Calculated properties

Cu2HfRb2S4 (C222), uniaxial strain ε = +3% along [001] by HSE06 hybrid DFT => wavenumber of the lowest-lying optical phonon at the Brillouin zone centre (negative if imaginary) 41.75 1/cm
N3ScW (Pm) by HSE06 hybrid DFT => average electron effective mass 0.30 mₑ
Pb3SSeTe2Zn (Pm) by DFT (PBEsol) => bulk elastic modulus 32 GPa
GaNiPdTi (F-43m) by AM05 => cell volume per atom 13.5 Å3/atom
La4O9Y2 (P3m1) by r2SCAN meta-GGA (remark: doubtful) => harmonic mean of the directional hole effective masses 5.110 mₑ
Ca4MgSe5 (R-3m) by r2SCAN meta-GGA (remark: without LO-TO splitting) => highest optical phonon frequency at Γ 287 1/cm
Hg4Mg2SSe5 (Cm) by rSCAN (remark: doubtful: it includes the strain energy of another functional's geometry) => formation energy per atom -0.66 eV per atom
Sc2HfIr2 (P-3m1), +2.25% uniaxial strain along [11-20], other dimensions held by vdW-DF3-opt2 => mean density of states in a window of roughly ±0.2 eV centred on EF 0.610 states/eV per atom, ΔE vs. the undeformed cell 6.328 meV per atom, uniaxial stress σ (positive in tension) 4.754 GPa
NbAu2 (Immm) by WC => mean density of states in a window of roughly ±0.2 eV centred on EF 0.579 states/eV per atom, Fermi-surface average of vF 3.815 10⁵ m/s
Te2Zr (R-3m) by rVV10 => wavenumber of the lowest-lying optical phonon at the Brillouin zone centre (negative if imaginary) 15.57 1/cm
AlV (Cmmm) by r2SCAN meta-GGA => cell volume per atom 14.0 Å3/atom
CuNb2Sb3 (P-4m2), [001] axis strained by +1.5%, remaining dimensions unchanged by HSE06 hybrid DFT => mean density of states in a window of roughly ±0.2 eV centred on EF 0.450 states/eV per atom, ΔE vs. the undeformed cell 3.639 meV per atom, uniaxial stress σ (positive in tension) 3.553 GPa
Cu2Ga3 (P-3m1) by r2SCAN meta-GGA (remark: without LO-TO splitting) => highest optical phonon frequency at Γ 232 1/cm
CuLaMgP2 (P3m1), (11-20)-plane biaxial strain: -0.8% by DFT-LDA => ΔE vs. the undeformed cell 1.412 meV per atom, average in-plane stress (tensile positive) -1.417 GPa
BPt2 (I4/mcm), lattice parameters set to Co2B values by MS-B86bl => theoretical electronic band gap 0.00 eV
A15 V3Si (Pm-3n) by AM05 => cell volume per atom 12.6 Å3/atom; vs experiment: volume 13.03 Å³/atom (diffraction)